Simulation summary

Pd₅Au₂Sn (I4/mmm) was studied in DFT (r2SCAN), where its volume per atom equals 16.1 Å^3/atom.
CuFeAsO₆ (C2/c) was studied in r²SCAN+U, where its volume per atom equals 9.9 Å^3/atom.
Ni₅GeSb (P4/mmm) was studied in DFT (r2SCAN), where its volume per atom equals 12.8 Å^3/atom.
Within DFT (r2SCAN), YRh₄B₄ (P4₂/n) is found to have a volume per atom of 12.4 Å^3/atom. Experimentally, YRh4B4 (P42/nmc) has a volume of 11.59 Å³/atom (diffraction).
Within DFT (r2SCAN), ScAuSi (P6₃mc) is found to have a volume per atom of 17.8 Å^3/atom. Measurements on ScAuSi (P-6m2) find a volume of 17.42 Å³/atom (diffraction).
Within r²SCAN+rVV10, TlSrLaBr₆ (P3̄1c) is found to have a volume per atom of 38.9 Å^3/atom.
EuRh₂Ge₂ (I4/mmm) was studied in DFT (r2SCAN), where its volume per atom equals 18.4 Å^3/atom.
Within DFT (r2SCAN), LaTaO₄ (I4₁/a) is found to have a volume per atom of 14.2 Å^3/atom. In experiments on LaTaO4 (Cmc21), the volume is 13.70 Å³/atom (diffraction).
Within r²SCAN+rVV10, KPrGeSe₄ (P2₁) is found to have a volume per atom of 29.2 Å^3/atom. In the lab, it shows a volume of 29.20 Å³/atom (298 K, diffraction).
Sc2WFe3 (P63/mmc) was studied in DFT (r2SCAN), where its volume per atom equals 15.3 Å^3/atom.
Tl₂AgBrCl₂ (Cmcm) was studied in r²SCAN+rVV10, where its volume per atom equals 31.4 Å^3/atom.
Within r²SCAN+rVV10, C11H6Fe3N2O8S2 (P-1) is found to have a volume per atom of 13.0 Å^3/atom.
K₂PmTbSe₄ (P2/m) was studied in r²SCAN+rVV10, where its volume per atom equals 29.3 Å^3/atom.
ScNi₂Sn₃ (I4/mmm) was studied in DFT (r2SCAN), where its volume per atom equals 19.9 Å^3/atom.
MgGe4V8O16F8 (P1) was studied in r²SCAN+U, where its volume per atom equals 11.6 Å^3/atom.
Zr₂MnIr (P4/mmm) was studied in DFT (r2SCAN), where its volume per atom equals 17.9 Å^3/atom.
Within r²SCAN+U, ZnFe(PO₄)₂ (P2₁/m) is found to have a volume per atom of 11.4 Å^3/atom.
KOsOBr4 (C2/m) was studied in r²SCAN+rVV10, where its volume per atom equals 25.1 Å^3/atom.
Sc₂RuGa₃ (P6₃/mmc) was studied in DFT (r2SCAN), where its volume per atom equals 16.6 Å^3/atom.
LaAu₄As (F4̄3m) was studied in DFT (r2SCAN), where its volume per atom equals 20.9 Å^3/atom.
Within r²SCAN+rVV10, NaAlGeSe₃ (P2₁/m) is found to have a volume per atom of 22.9 Å^3/atom.
Ag₆ClF₇ (R3) was studied in DFT (r2SCAN), where its volume per atom equals 15.5 Å^3/atom.
AgCuFeF₆ (C2/c) was studied in r²SCAN+U, where its volume per atom equals 13.8 Å^3/atom.
Li₃PaNp₂Te₆ (C2/m) was studied in r²SCAN+rVV10, where its volume per atom equals 29.5 Å^3/atom.
Y₂Ir₃Ge₄ (Cmce) was studied in DFT (r2SCAN), where its volume per atom equals 17.4 Å^3/atom.
Within DFT (r2SCAN), Mg₅In₄Sn₂ (Pbam) is found to have a volume per atom of 24.0 Å^3/atom.
Within DFT (r2SCAN), Th₂(BO₄)(PO₄) (P2₁/c) is found to have a volume per atom of 11.3 Å^3/atom. Measurements on Th2(BO4)(PO4) (P21/c) find a volume of 11.22 Å³/atom (diffraction).
Within r²SCAN+rVV10, NpHBr₅ (C2/c) is found to have a volume per atom of 30.7 Å^3/atom.
Within DFT (r2SCAN), Co21Al2B6 (Fm-3m) is found to have a volume per atom of 9.7 Å^3/atom.
CrNi₅Rh₂ (I4/mmm) was studied in DFT (r2SCAN), where its volume per atom equals 11.7 Å^3/atom.
HfGe (Pnma) was studied in DFT (r2SCAN), where its volume per atom equals 18.1 Å^3/atom.
Na₄YPu₃S₈ (R3̄m) was studied in DFT (r2SCAN), where its volume per atom equals 23.5 Å^3/atom.